Compound & Symmetry & System & Method & Result & experiment \\
\hline
orthorhombic cesium bismuth selenide CsBi$_{3}$Se$_{5}$ & Pnma, #62 & - & BEEF-vdW & volume 35 Å³/atom & volume 32.86 Å³/atom (293 K, diffraction) \\
hexagonal Laves phase LaOs$_{2}$ & - & structure from r2SCAN relaxation & RPA & formation energy 0.0 eV/atom & - \\